KHgCl3 in Pm-3m by vdW-DF-cx => heat of formation -1.59 eV atom⁻¹ [lab value: KHgCl3 (phase not stated): formation enthalpy -671.1 kJ/mol, or -1.391 eV/atom]
hexagonal Sr3B2Cr3O12 in P-62m by PBE+U => average volume per atom 12.1 Å³ per atom
orthorhombic Pt4Pd2GeSi2 in Immm by DFT (PBE) => electronic DOS in a window of about ±0.2 eV centered on the Fermi energy 0.292 states/eV per atom
triclinic SrCo2Ge2O8 in P1 by DFT (r2SCAN) => net spin moment 0.61 μB per atom
tetragonal Ni2AuSn in P4/mmm by DFT-LDA (remark: doubtful: it includes the strain energy of another functional's geometry) => total-energy difference E − E(ordered Fm-3m) 31.76 meV/atom
cubic KLaSn2O6 in Fm-3m by LDA+U => m_e* 0.23 m_e
trigonal In4TeSe2S in P3m1 by PBE+D3(BJ) => average volume per atom 29.9 Å³ per atom
ZrSSe in P3m1 by PBE+D3(BJ) => average volume per atom 23.1 Å³ per atom
tetragonal LiSbS2 in I4_1/amd by DFT (PBEsol) => relative energy vs. the P3m1 polymorph -124.6 meV/atom
Al8P7As in R3m, -1.5% biaxial strain in the (0001) plane by DFT (PBE) => hole conductivity effective mass (directional harmonic mean) 0.395 m_e, strain energy per atom 5.588 meV/atom, mean in-plane stress σ_∥ (positive = tensile) -2.825 GPa
orthorhombic Pb3ZrTi2O9 in Pmm2, (010) in-plane biaxial strain of +3% by DFT-LDA => theoretical energy band gap 1.95 eV
monoclinic Li2MnO3, +3% (001) biaxial strain, out-of-plane dimension fixed by DFT-LDA (remark: doubtful) => hole conductivity effective mass (directional harmonic mean) 2.876 m_e
orthorhombic CoPt2Si6 in Immm, under 2.5 GPa by DFT (r2SCAN) => electronic DOS in a window of about ±0.2 eV centered on the Fermi energy 0.149 states/eV per atom
rock-salt ZnS in Fm-3m by PET-MAD-S 1.6 (machine-learned potential) => average volume per atom 16.2 Å³ per atom [lab value: ZnS (10-layer polytype, P63mc): volume 19.76 Å³/atom (diffraction)]
PbB2GeO6 in R-3 by MACE-MPA-0 (machine-learned potential) => elastic stiffness constant C44 40.14 GPa, ν_H 0.304, v_L (polycrystal) 5.746 km s⁻¹, transverse sound velocity v_t of the polycrystalline aggregate 3.050 km s⁻¹, θ_D^el 451.4 K
trigonal CdHgBe2S4 in P3m1 by DFT (r2SCAN) => average volume per atom 19.7 Å³ per atom
TaWCr2P4 in Amm2 by rSCAN => electronic DOS in a window of about ±0.2 eV centered on the Fermi energy 0.388 states/eV per atom
Sc2In in P63/mmc, +1% biaxial strain in the (11-20) plane, other dimensions held by DFT (PBE) => theoretical energy band gap 0.00 eV
AuCl, ultrathin sheet, biaxial in-plane strain ε = +1% by DFT (PBE) (remark: doubtful) => average nearest-neighbor distance 2.361 Å, separation of the outermost nuclei along the surface normal 3.561 Å, shortest Cl–neighbor distance in the first coordination shell 2.361 Å, first-shell Cl bond distance (max.) 2.361 Å
rhombohedral InAlPSb in R3m, under 3 GPa by MACE-MPA-0 (machine-learned potential) => VRH shear modulus G 25.84 GPa, VRH Young's modulus 69.52 GPa, elastic stiffness constant C11 116.8 GPa, elastic stiffness constant C12 59.30 GPa, elastic stiffness constant C13 48.34 GPa, elastic stiffness constant C33 128.1 GPa
Ti2SiGeN4O2 in P1, +1% biaxial strain in the (001) plane by PBE0 => theoretical min. direct gap 4.538 eV
SnPtSe4, ultrathin sheet by rev-vdW-DF2 => E_vac − E_VBM 5.61 eV
perovskite MgGeO3 in Pnma, ε_[001] = +1.5%, uniaxial by DFT (PBEsol) => average volume per atom 9.3 Å³ per atom [lab value: unstrained MgGeO3 (C2/c): volume 10.88 Å³/atom (293 K, diffraction)]
rhombohedral BiSbSeTe2 in R3m, +3.6% (0001) biaxial strain, out-of-plane dimension fixed by PET-OMat-S+D3(BJ) (machine-learned potential) (remark: without LO-TO splitting) => highest Γ-point phonon frequency 156 cm^-1
tetragonal Pb2HfTiO6 in I4/m by DFT (PBE) => lattice parameter along the a axis 5.710 Å, length of lattice vector c 8.159 Å, calculated density 9.199 g/cm^3, average nearest-neighbor distance 2.137 Å, shortest Pb–neighbor distance in the first coordination shell 2.680 Å, first-shell Pb bond distance (max.) 3.075 Å
trigonal Co2Au3In3 in P3m1 by DFT-LDA => net spin moment 0.32 μB per atom
rhombohedral double perovskite Ba2BiTaO6, (0001) in-plane biaxial strain of -2% by DFT (PBE) => hole conductivity effective mass (directional harmonic mean) 0.404 m_e, mean in-plane stress σ_∥ (positive = tensile) -4.238 GPa
TaHf2V2N5 in R3m, at 4 GPa by DFT (PBE) => lattice parameter along the a axis 3.090 Å, length of lattice vector c 37.10 Å, calculated density 11.53 g/cm^3, average nearest-neighbor distance 2.152 Å, avg. NN distance at the Hf site (6 neighbors) 2.225 Å
monoclinic Fe5Co2Ni3 in P2/m by MEAM (force field) => lowest ω_opt(Γ) (< 0 if imaginary) 37.75 cm^-1
hexagonal NiIn3 in P6_3/mmc by DFT (PBE) (remark: doubtful: it includes the strain energy of another functional's geometry) => relative energy vs. the Immm polymorph 154.0 meV/atom
tetragonal Na4Zn2CS2 in P4/mmm by DFT (PBE) (remark: doubtful: the cell is unstable against strain in DFT) => elastic stiffness constant C11 42.23 GPa, elastic stiffness constant C12 53.63 GPa, elastic stiffness constant C13 11.82 GPa, elastic stiffness constant C33 58.98 GPa, elastic stiffness constant C44 11.32 GPa
γ-GaSe by PET-OMat-S+D3(BJ) (machine-learned potential) => average volume per atom 24.5 Å³ per atom [lab value: GaSe (P63/mmc): volume 24.13 Å³/atom (diffraction)]